[DFT (r2SCAN)] orthorhombic RhW (Pmma), +2.4% biaxial strain in the (010) plane, other dimensions held: mean density of states in a window of roughly ±0.2 eV centred on EF = 0.757 states/eV per atom, average band velocity magnitude at EF = 5.134 10⁵ m/s, strain energy Es = 37.73 meV per atom, average in-plane stress (tensile positive) = 16.25 GPa
[rVV10] HfZr3SSe7 (P3m1): bulk modulus B0 = 36 GPa
[M06-2X] monoclinic Al2GaInSb2As2 (Cm), +3.6% uniaxial strain along [010]: theoretical direct gap Eg,dir = 3.301 eV
[hybrid DFT (HSE06)] BaSrLaNbO6 (Cm) (remark: doubtful): reciprocal of the direction-averaged inverse hole effective mass = 2.899 mₑ
[DFT (r2SCAN)] MoPt2-type VPt2 (Immm), -0.75% biaxial strain in the (010) plane: lattice parameter along the a axis = 2.700 Å, b = 3.828 Å, cell parameter along the c axis = 8.307 Å, ρ = 17.06 g cm⁻³, average nearest-neighbor distance ⟨dNN⟩ = 2.685 Å, min. V–1NN distance = 2.698 Å [experimental value: VPt2 (Immm): a = 2.724, b = 8.302 Å (X-ray powder diffraction, on the paper's own axes)]
[DFT (r2SCAN)] monoclinic Sn2Ge3Se6 (C2) (remark: without LO-TO splitting): highest-frequency Γ mode without LO–TO splitting = 195 cm-1
[rVV10] trigonal V2ZrS3Se3 (P3m1): E_form = -1.02 eV atom⁻¹
[DFT (PBEsol)] orthorhombic Al3P2As (Pmn2_1): reciprocal of the direction-averaged inverse hole effective mass = 0.396 mₑ, GH = 43.72 GPa, aggregate Young's modulus Y (VRH) = 111.3 GPa, νH = 0.273, Vickers hardness HV from an empirical formula = 6.602 GPa
[hybrid DFT (HSE06)] monoclinic K4CsH5 (C2/m), -1.5% biaxial strain in the (001) plane, other dimensions held: theoretical band gap = 3.88 eV
[DFT (r2SCAN)] rhombohedral HfSeH2 (R3m): E_form = -0.87 eV atom⁻¹
[BEEF-vdW] anatase HfO2, -2% uniaxial strain along [001]: volume = 14.1 A^3/atom [experimental value: unstrained HfO2 (P21/c): volume 11.53 Å³/atom (diffraction)]
[Stillinger-Weber (force field)] tetragonal Zn3SSe2 (I-4m2): volume = 21.9 A^3/atom